Calculated properties

formula & space group & theory & cell volume per atom [Å³ per atom] & measured \\
\hline
orthorhombic LiCaAsO4 & Cmcm & DFT-r2SCAN & 12.6 & - \\
orthorhombic HfTiRe & Imma & DFT-r2SCAN & 17.6 & - \\
rhombohedral DyGa3 & R-3m & DFT-r2SCAN & 18.9 & DyGa3 (Pm-3m): volume = 19.48 Å³/atom (diffraction) \\
triclinic Mg2Fe2Ti2VO4(PO4)5 & P1 & r2SCAN+U & 12.3 & - \\
Na3PtIn3O8 & R-3m & DFT-r2SCAN & 12.9 & - \\
monoclinic FeNbTe3 & P2_1/m & r2SCAN+rVV10 & 26.8 & - \\
Ti8CN7 & Fm-3m & DFT-r2SCAN & 9.6 & - \\
orthorhombic BaNd2S4 & Pnma & r2SCAN+rVV10 & 26.8 & - \\
cubic Ti2ReIn & Fm-3m & DFT-r2SCAN & 16.6 & - \\
rhombohedral Ba3NiO4 & R-3c & HSEsol & 17.8 & - \\
C15 CaIr2 & Fd-3m & DFT-r2SCAN & 17.8 & - \\
Ba7CrTi20O36 & P1 & r2SCAN+U & 12.5 & - \\
rhombohedral Pb3Te4 & R-3m & r2SCAN+rVV10 & 34.1 & - \\
monoclinic Mg2NbN3 & Cc & DFT-HSE06 & 10.4 & - \\
Cs4AuCl3 & Cmmm & r2SCAN+rVV10 & 42.4 & - \\
orthorhombic PdAsSe & Pbcn & HSE06+D3 & 20.2 & PdAsSe (P213): volume = 18.87 Å³/atom (diffraction) \\